[PBE+D3(BJ)] ordered Hf0.5Zr0.5S0.75Se1.25 (P3m1, No. 156), +1% biaxial strain in the (0001) plane: energy relative to the unstrained structure = 2.009 meV atom⁻¹, half-trace of the in-plane stress tensor (compression negative) = 1.419 GPa
[PBEsol] alpha-silicon nitride (P31c, No. 159): ΔHf = -1.22 eV/atom [observed: formation enthalpy = -828.7 kJ/mol (powder, 298.15 K, fluorine combustion calorimetry)]
[PBE+D3(BJ)] Si4CGe3 (Amm2, No. 38), +0.8% uniaxial strain along [010] (remark: doubtful): density of electronic states g(E) within roughly 0.2 eV on either side of the Fermi level = 0.111 states/eV per atom
[MACE-MPA-0 (machine-learned potential)] Ti2LuRbO6 (Amm2, No. 38): volume = 12.4 Å^3/atom
[PBE] fluorite-type cobalt disilicide: density of electronic states g(E) within roughly 0.2 eV on either side of the Fermi level = 0.354 states/eV per atom, average vF = 7.290 10⁵ m/s
[PET-OMAD-S (machine-learned potential)] Nb2TiCN2 (Imm2, No. 44), +0.75% uniaxial strain along [001]: energy relative to the unstrained structure = 0.646 meV atom⁻¹, uniaxial tensile stress (negative in compression) = 2.604 GPa
[LDA] Hf4SSe5Te2 (P3m1): density of electronic states g(E) within roughly 0.4 eV on either side of the Fermi level = 0.191 states/eV per atom
[PBE] TiVO4 (Cm): volume = 11.9 Å^3/atom